{"compound": "InAl2", "space_group": "I4/mmm, No. 139", "system": "external pressure of 4 GPa", "method": "PBE", "density of states N(E) averaged over approximately E_F ± 0.2 eV [states/eV per atom]": 0.423}
{"compound": "Sc4InN5", "space_group": "R-3m, No. 166", "method": "LDA", "atomic volume [Å³ per atom]": 11.2}
{"compound": "W3MoS2Se6", "space_group": "Pm, No. 6", "method": "HSE06", "calculated minimum direct band gap [eV]": 1.540}
{"compound": "Cd2ZnSe3", "space_group": "I-4m2, No. 119", "system": "(001) in-plane biaxial strain of -3%, no out-of-plane cell relaxation", "method": "PBE", "orientationally averaged effective hole mass (harmonic average) [mₑ]": 0.174, "energy relative to the unstrained structure [meV/atom]": 18.42, "mean in-plane stress (negative in compression) [GPa]": -3.550}
{"compound": "CdHgTe2", "space_group": "R-3m, No. 166", "method": "PBE", "formation enthalpy [eV/atom]": -0.14}
{"compound": "ZrSiCSn", "space_group": "Pmm2, No. 25", "method": "PET-OMat-S (machine-learned potential)", "atomic volume [Å³ per atom]": 18.8}
{"compound": "InGaO3", "space_group": "R-3, No. 148", "system": "uniaxially strained by -2.4% along [1-100]", "method": "PBEsol", "average electron effective mass [mₑ]": 0.17}
{"compound": "MnFeNi2", "space_group": "Pmmm, No. 47", "method": "LDA (VWN)", "calculated band-gap energy [eV]": 0.00}
{"compound": "Au2CuSn", "space_group": "P4mm", "method": "PBEsol", "remark": "doubtful", "mean Fermi speed [10⁵ m/s]": 9.381}
{"compound": "Ca4ScV2O9", "space_group": "Fmm2, No. 42", "method": "PBE+U", "lattice constant a [Å]": 5.298, "b lattice parameter [Å]": 28.32, "lattice parameter c [Å]": 5.458}
{"compound": "PbSiPAs", "space_group": "R3m", "method": "HSE06@PBE", "calculated band-gap energy [eV]": 0.89}
{"compound": "Cd3HgZn2Se6", "space_group": "P3m1", "method": "PET-MAD-S 1.6+D3(BJ) (machine-learned potential)", "atomic volume [Å³ per atom]": 26.4}
{"compound": "SnGe", "space_group": "P63/mmc", "method": "PBEsol+D3(BJ)", "remark": "doubtful: it includes the strain energy of another functional's geometry", "E − E_ZB [meV/atom]": 59.83}
{"compound": "Al2NP", "space_group": "P3m1, No. 156", "method": "LDA", "remark": "without LO-TO splitting", "highest-frequency Γ mode without LO–TO splitting [1/cm]": 652}
{"compound": "TiV", "space_group": "Pm-3m, No. 221", "method": "PET-MAD-S 1.6 (machine-learned potential)", "atomic volume [Å³ per atom]": 15.2}
{"compound": "Li5Cl4Br", "space_group": "I4/mmm", "system": "at 4 GPa", "method": "r2SCAN+rVV10", "average electron effective mass [mₑ]": 0.45}
{"compound": "rhombohedral germanium selenide", "experimental value": "GeSe (gamma, hexagonal layered, P63mc): highest zone-centre phonon 269 cm⁻¹ (Raman spectroscopy)", "method": "PET-MAD-S 1.6 (machine-learned potential)", "remark": "doubtful: it relaxed to a cell whose proportions differ from the given one's by over 8%; without LO-TO splitting", "highest-frequency Γ mode without LO–TO splitting [1/cm]": 176}
{"compound": "indium monoselenide", "system": "two-dimensional crystal, under an in-plane biaxial strain of +3%", "method": "GLLB-SC", "calculated band-gap energy [eV]": 1.79}
{"compound": "Ti3Te4", "space_group": "C2/m", "method": "PBE", "density of states N(E) averaged over approximately E_F ± 0.2 eV [states/eV per atom]": 0.928}
{"compound": "MgZn3O4", "space_group": "P3m1, No. 156", "system": "uniaxially strained by -2% along [0001]", "method": "PBEsol", "remark": "doubtful: the differences between the cells may be largely numerical noise or rounding", "average electron effective mass [mₑ]": 0.20}
{"compound": "NaV2O5", "space_group": "Pmmn, No. 59", "method": "PBEsol", "maximum local spin moment [μB]": 0.534}
{"compound": "sodium oxide", "space_group": "Fm-3m, No. 225", "method": "optB88-vdW", "remark": "doubtful", "orientationally averaged effective hole mass (harmonic average) [mₑ]": 1.222}
{"compound": "PtNi3GeSi3", "space_group": "Pm", "method": "PBE", "lattice constant a [Å]": 5.340, "b lattice parameter [Å]": 3.455, "lattice parameter c [Å]": 5.833, "density [g/cc]": 8.149, "average nearest-neighbour interatomic distance [Å]": 2.343, "lattice angle β of the conventional cell [°]": 90.31}
{"compound": "Ta5SbAs3", "space_group": "Cm, No. 8", "system": "under biaxial strain of -1% in the (001) plane", "method": "PBE", "density of states N(E) averaged over approximately E_F ± 0.2 eV [states/eV per atom]": 0.316}
{"compound": "Ta2NbCN2", "space_group": "Cm, No. 8", "method": "revTPSS", "remark": "doubtful: it includes the strain energy of another functional's geometry", "formation enthalpy [eV/atom]": -0.90}
{"compound": "SnSSe", "space_group": "P2/m", "system": "+3% uniaxial strain along [001], other dimensions held", "method": "MACE-MPA-0+D3(BJ) (machine-learned potential)", "remark": "without LO-TO splitting", "highest-frequency Γ mode without LO–TO splitting [1/cm]": 284}
{"compound": "Hf3ZrTa2N6", "space_group": "C2, No. 5", "system": "uniaxially strained by -1.2% along [001]", "method": "PBE", "lattice constant a [Å]": 9.278, "b lattice parameter [Å]": 5.369, "lattice parameter c [Å]": 6.234, "density [g/cc]": 13.09, "average nearest-neighbour interatomic distance [Å]": 2.216, "smallest first-neighbour distance of hafnium [Å]": 2.230}
{"compound": "Hf3CoRu2B3", "space_group": "Amm2", "system": "+1% biaxial strain in the (100) plane", "method": "PBEsol", "energy relative to the unstrained structure [meV/atom]": 3.521, "mean in-plane stress (negative in compression) [GPa]": 4.616}
{"compound": "Ga5P2As3", "space_group": "Imm2, No. 44", "system": "uniaxially strained by +2% along [010]", "method": "GFN1-xTB (tight binding)", "atomic volume [Å³ per atom]": 23.5}
{"compound": "B20 cobalt monosilicide", "system": "under biaxial strain of -4.5% in the (001) plane", "method": "LDA", "atomic volume [Å³ per atom]": 9.8}
{"compound": "NaSb", "space_group": "F-43m, No. 216", "method": "PBEsol+D3(BJ)", "remark": "doubtful: it includes the strain energy of another functional's geometry", "energy difference ΔE with respect to the P21/c phase [meV/atom]": 1101}
{"compound": "CuIn3As2Se2", "space_group": "P-4m2", "system": "+1.5% uniaxial strain along [110]", "method": "PET-MAD-S 1.6 (machine-learned potential)", "atomic volume [Å³ per atom]": 26.5}